Simulation summary

1. HfSn2SSe5 (Cm), atomically thin sheet, layer count 1: PBE+D3(BJ) cleavage energy E_cl 0.35 J m-2
2. Al3P2As (P3m1): DFT (PBEsol) ΔH_f -0.52 eV per atom
3. TiSi (titanium monosilicide), (001)-cut slab, approx. thickness 10 Å, Sn instead of the outermost Si: AM05 workfunction 3.68 eV
4. Mg2Sc2InGaC4 (I-42m): DFT (PBE) atomic volume 15.7 Å³ per atom
5. (100) Pt3Au2Cu surface (C2/m), film thickness 8.5 Å: DFT (PBEsol) surface energy σ 1.91 J m-2
6. InSi9C10 (Pm), small pair separation: AM05 (remark: doubtful: it includes the strain energy of another functional's geometry) pair association energy (negative favors association) -0.446 eV
7. (110) TiVGe4 surface (F222), film thickness 8.5 Å: DFT (PBEsol) surface energy σ 1.81 J m-2
8. Ta4C5 (I4/m): SevenNet-0 (machine-learned potential) atomic volume 12.2 Å³ per atom
9. GeBiSbTe4 (C2/m): DFT-LDA calculated energy band gap 0.31 eV; vs observed: GeBiSbTe4 (trigonal, R-3m): band gap = 0.2 eV
10. pyrochlore cadmium pyrotantalate, neutral missing O atom (v_O) (4-fold site), supercell size: 44 atoms, reference: pure elements: SevenNet-l3i5 (machine-learned potential) defect formation enthalpy ΔH_f 3.87 eV
11. BiSb3Se2Te4 (P1), neutral missing Sb atom (v_Sb) (site 2 of 3), supercell size: 30 atoms, reference: pure elements: PET-MAD-S 1.6+D3(BJ) (machine-learned potential) defect formation enthalpy ΔH_f 1.61 eV
12. CoPt, (110)-cut slab, approx. thickness 11 Å, Al instead of the outermost Pt: DFT (PBE) workfunction 4.33 eV
13. (100) KLaHf2O6 surface (Imm2), film thickness 5.9 Å: DFT (PBEsol) (remark: doubtful: it includes the strain energy of another functional's geometry) surface energy σ 1.11 J m-2
14. (101) t-zirconium oxide surface, film thickness 5.9 Å: HSE06@PBE conduction band minimum below the vacuum level 2.10 eV; vs observed: ZrO2 (phase not stated): electron affinity = 2.5 eV
15. zinc-blende CdTe (F-43m), neutral Te-on-Cd antisite, 32-atom cell, Cd-rich: r2SCAN+SOC (remark: doubtful: it includes the strain energy of another functional's geometry) defect formation enthalpy ΔH_f 3.71 eV
16. CdSnI3Br (Cm), sheet, 2 layers: DFT-LDA electron effective mass m* 0.37 mₑ
17. In6Al5GaP10As2 (P1): DFT-LDA directionally averaged hole effective mass (harmonic mean) 0.200 mₑ
18. Sn3SSe5 (Cm): MACE-MPA-0+D3(BJ) (machine-learned potential) ΔH_f -0.43 eV per atom
19. Mg2ZnO3 (I4/mmm), Li incorporated on the Mg sublattice (Li_Mg), +1.6% equibiaxial strain parallel to (001), Li doping level 25%: DFT-LDA (remark: doubtful) cell spin magnetic moment 0.130 Bohr magnetons, maximum local spin moment 0.019 Bohr magnetons
20. (100) NiCu4 surface (C2/m), film thickness 3.6 Å: DFT-LDA mean nearest-neighbour distance 2.401 Å, geometric slab thickness excluding atomic radii 2.206 Å, shortest interatomic distance 2.396 Å
21. TaIrSi2 (Pmn21), (100) surface, 6.2 Å film: DFT (PBEsol) (remark: doubtful: it includes the strain energy of another functional's geometry) surface energy σ 1.59 J m-2
22. (110) TiWTe8 surface (P422), film thickness 9.1 Å: WC calculated energy band gap 0.00 eV
23. RuO2 (P42/mnm), F substituting for O, 1 in 16: DFT (PBEsol) substitution energy E_sub -0.28 eV
24. Pt2AuAg (C2/m), (010) surface, 4.2 Å film: WC (remark: doubtful: it includes the strain energy of another functional's geometry) surface energy σ 2.09 J m-2
25. (11-20) HfTiH4 surface (R-3m), film thickness 6.6 Å: DFT (PBE) workfunction 3.10 eV
26. Hf5Ga3 (P63/mcm), Ge incorporated on the Ga sublattice (Ge_Ga), 16.7% Ge-doped: DFT (PBEsol) density of states within about 0.4 eV of the Fermi energy 0.634 states/eV per atom
27. alpha-gallium mononitride, P incorporated on the N sublattice (P_N), 1-in-18 replacement: PBE0@PBE calculated largest gap near E_F 3.067 eV, calculated occupied-unoccupied gap 3.067 eV; vs observed: undoped GaN (wurtzite, P63mc): band gap = 3.4 eV (optical)
28. Ge3Si (R3m), (11-20) surface, 7.9 Å film, hydrogen-capped: PBEsol+D3(BJ)-ATM calculated E_g (direct) 1.107 eV
29. chalcopyrite AgInSe2 (I-42d), (110) surface, 6.6 Å film: HSEsol conduction band minimum below the vacuum level 4.09 eV
30. (110) chalcopyrite CGSe surface, film thickness 9.8 Å: DFT (PBE) (remark: doubtful: it includes the strain energy of another functional's geometry) surface energy σ 0.31 J m-2
31. YScTaNbO8 (C2): DFT (PBE) ΔH_f -3.16 eV per atom
32. (110) CdCu2 surface (I4/mmm), film thickness 8.7 Å: PET-MAD-S 1.6 (machine-learned potential) surface energy σ 1.17 J m-2